First-principles data

Formula & Symmetry & Case & Functional & Remark & Result & experiment \\
\hline
Cs2CuVTe4 & C2/c & no spin & r²SCAN+rVV10 & - & density 5.13 g/cm³; cohesive energy 3.33 eV/atom & - \\
YbNiInGa & Pnma & (001) surface & RPBE & - & adsorption energy of H by RPBE -0.10 eV & - \\
CaIr2Ge2 & I4/mmm & - & r²SCAN & - & mean energy of a set of vacancies 1.71 eV & - \\
Na18PtV5Cl36 & P2 & - & HSE & the magnetic order is undecided & net moment 0.18 μB per atom & - \\
ZnTa2O6 & R3 & - & r²SCAN & - & density 7.96 g/cm³; cohesive energy 6.54 eV/atom & - \\
NiFeTi2O6 & P1 & - & r²SCAN+U & - & density 4.91 g/cm³; energy above competing phases 5 meV/atom & - \\
MgHf2TaN4 & P4/mmm & - & r²SCAN & - & density 11.70 g/cm³; energy above competing phases 87 meV/atom; cohesive energy 6.79 eV/atom; states at Fermi level 0.21 per eV per atom & - \\
orthorhombic ZnSiN2 & Pna21 & element: Si & r²SCAN, with a core hole & - & mean Si 2p3/2 binding energy with a core hole 99.38 eV; range of the Si 2p3/2 binding energies over the sites 0.00 eV & - \\
Ti2AuC & P-3m1 & - & r²SCAN & - & energy of formation -0.68 eV per atom & - \\
In4Se3S3 & P3m1 & - & HSE & - & computed least direct gap 1.37 eV & - \\
BaSr2TiO5 & P4/ncc & (101) surface & r²SCAN+U & - & surface energy 0.85 J/m² & - \\
ScAl2N3 & Immm & - & r²SCAN & - & volume 9.4 Å³ per atom & - \\
Bi3B5O12 & Pnma & - & HSE06+D3 & - & volume 11.5 Å³ per atom & volume = 11.72 Å³/atom (diffraction) \\
Be3CdPo4 & I-42m & H in an interstitial position (H_i) & the study of a defect (r²SCAN+rVV10, against HSE06's band edges) & - & defect's formation energy in mid-gap, under the growth that favours it 1.22 eV & - \\
Rh5AgIn6 & Pmmm & - & r²SCAN+rVV10 & - & volume 16.8 Å³ per atom & - \\
Pd4Pt2AsTe11 & P-3m1 & - & r²SCAN & - & energy of formation -0.35 eV per atom & - \\